DFT results

1. C5SnN8 (space group I-4), at 3 GPa: PBE0@PBE calculated minimum direct band gap 2.983 eV
2. rhombohedral BaCs₄Br₆ (space group R3̄c), +3.6% uniaxial strain along [11-20], other dimensions held: revPBE calculated minimum direct band gap 4.459 eV
3. orthorhombic sodium sulfide (Na₂S) (space group Pnma): PBE0 calculated minimum direct band gap 3.836 eV
4. rhombohedral SnHfZn₂O₆ (space group R3), +1.5% shear strain between [0001] and [11-20]: HSE06@PBE calculated minimum direct band gap 4.275 eV
5. tetragonal SnTi₂Pb₃O₉ (space group P4mm), +2% biaxial strain in the (100) plane, other dimensions held: PBE calculated minimum direct band gap 2.131 eV
6. BaSbCl (space group Cc), +1.5% uniaxial strain along [010], other dimensions held: PBE (remark: doubtful: the gap is so narrow that the bands may be crossed or inverted) calculated minimum direct band gap 0.297 eV
7. tetragonal Hf₃SrBa₂O₉ (space group P4/mmm): RPBE calculated minimum direct band gap 3.931 eV
8. trigonal ordered GaTe₀.₂₅Se₀.₂₅S₀.₅ (space group P3m1), +1.6% biaxial strain in the (0001) plane, other dimensions held: HSE06@PBE calculated minimum direct band gap 1.029 eV
9. monoclinic VTaO₅ (space group P2₁/m), at 5 GPa: r²SCANh calculated minimum direct band gap 2.849 eV
10. monoclinic silica (SiO₂) (space group C2/c), -4.5% uniaxial strain along [010], other dimensions held: PBEsol calculated minimum direct band gap 5.686 eV [measured: unstrained SiO2 (P42/mnm): optical gap = 8.75 eV (single crystal, 290 K, optical absorption threshold)]
11. rhombohedral sodium metaphosphate (NaPO₃) (space group R3̄c), +3% biaxial strain in the (0001) plane: HSE06@PBE calculated minimum direct band gap 5.641 eV
12. rhombohedral Zn₃CaO₄ (space group R3m): HSE06+D4 calculated minimum direct band gap 2.691 eV
13. trigonal ordered MoS₁.₇₅Se₀.₂₅ (space group P3m1), -1.5% biaxial strain in the (0001) plane: LDA calculated minimum direct band gap 1.553 eV
14. tetragonal thallium monoselenide: HSE06 calculated minimum direct band gap 1.254 eV [measured: smallest direct gap = 1.05 eV (along c, polarised optical measurement)]
15. orthorhombic TaBiSr₂O₆ (space group Amm2): PBE calculated minimum direct band gap 1.748 eV
16. orthorhombic SnTiPb₂O₆ (space group Amm2), +6.75% shear strain between [001] and [010]: PBE calculated minimum direct band gap 2.062 eV
17. trigonal InAgAsCl (space group P3m1), +2% biaxial strain in the (0001) plane, other dimensions held: HSE06@PBE calculated minimum direct band gap 0.888 eV
18. Ba2PbGeF12 (space group C2/m): HSE06@PBE calculated minimum direct band gap 5.541 eV
19. cubic cesium lead bromide (space group Pm3̄m): LDA calculated minimum direct band gap 1.158 eV
20. rhombohedral Li₄NCl (space group R3̄m), -3% biaxial strain in the (0001) plane: GLLB-SC calculated minimum direct band gap 4.182 eV
21. LaTaO4 (space group P-4m2), on the lattice of LuTaO4: LDA calculated minimum direct band gap 1.486 eV
22. HfSiC2 (space group P3m1), -1.5% biaxial strain in the (0001) plane: HSE06@PBE calculated minimum direct band gap 1.636 eV
23. monoclinic Pb₇SSe₃Te₃ (space group Cm): r²SCAN calculated minimum direct band gap 0.795 eV
24. GeSi2C3 (space group P63mc), on the lattice of SnSi2C3: PBEsol calculated minimum direct band gap 2.945 eV
25. alumotantite (aluminum tantalate), +1% biaxial strain in the (001) plane, other dimensions held: HSE06 calculated minimum direct band gap 4.909 eV
26. orthorhombic ordered Mg₀.₂₅Zn₀.₇₅O (space group Amm2): HSE06@PBE calculated minimum direct band gap 2.994 eV [measured: Mg0.25Zn0.75O (alloy, P63mc): band gap = 3.83 eV (film, optical absorption)]
27. CdSiMoO6 (space group P312), +3.6% uniaxial strain along [1-100], other dimensions held: BLYP calculated minimum direct band gap 1.853 eV
28. AgBiCl4, sheet: r²SCAN calculated minimum direct band gap 2.039 eV
29. AuInZr2O6 (space group Pmm2): HSE06@PBE calculated minimum direct band gap 2.223 eV
30. trigonal ordered In₀.₅Ga₀.₅N (space group P3m1): RPBE calculated minimum direct band gap 0.444 eV [measured: In0.5Ga0.5N (alloy, wurtzite, P63mc): band gap = 1.75 eV (film, 295 K, optical absorption)]
31. B20 RuGe (space group P2₁3), +2% biaxial strain in the (111) plane, other dimensions held: GW (G0W0@PBE) (remark: doubtful: the step to a band edge, which was taken from another method's bands, may not hold here) calculated minimum direct band gap 0.293 eV [measured: unstrained RuGe (B20 cubic, P213): band gap = 0.15 eV (ceramic, electrical resistivity)]
32. ScGe2SbSe5 (space group P3m1), -2.25% biaxial strain in the (0001) plane, other dimensions held: rev-vdW-DF2 calculated minimum direct band gap 0.653 eV